Computed values

1. C10H6O2 (P-1), at 0.5 GPa: SCC-DFTB+LJ (tight binding) calculated minimum vertical band gap 3.423 eV
2. DyLi2Pb (Fm-3m), on the lattice of DyPd2Pb: DFT-LDA magnetic moment 1.25 μB per atom
3. Rb2TeCl4Br2 (I4/mmm, tetragonal), -1.6% uniaxial strain along [110]: GGA-PBEsol direction-averaged hole mass mh (harmonic mean) 1.274 m₀, strain energy per atom 0.540 meV/atom, uniaxial stress (+ tensile, − compressive) -0.226 GPa
4. Ca2Au5Al2 (P4/mmm, tetragonal), -1% biaxial strain in the (100) plane: BLYP average volume per atom 22.3 Å³/atom
5. ScAgZnAl (F-43m, cubic): r²SCAN average volume per atom 16.9 Å³/atom
6. ZrPd5Ga (P4/mmm): HSE average volume per atom 16.1 Å³/atom
7. CdH12TeO9 (R3), on the lattice of MgH12TeO9: GGA-PBEsol C33 79.83 GPa, C44 8.24 GPa, Poisson's ratio νH in the Hill approximation 0.387, longitudinal wave velocity of the polycrystalline aggregate 4.719 km/s, polycrystalline transverse sound velocity 2.028 km/s, Debye temperature from elastic constants 333.7 K
8. CaAg2 (Imma, orthorhombic), -2% biaxial strain in the (001) plane: r²SCAN average volume per atom 22.7 Å³/atom; vs experimental value: unstrained CaAg2 (Imma): volume = 23.05 Å³/atom (diffraction)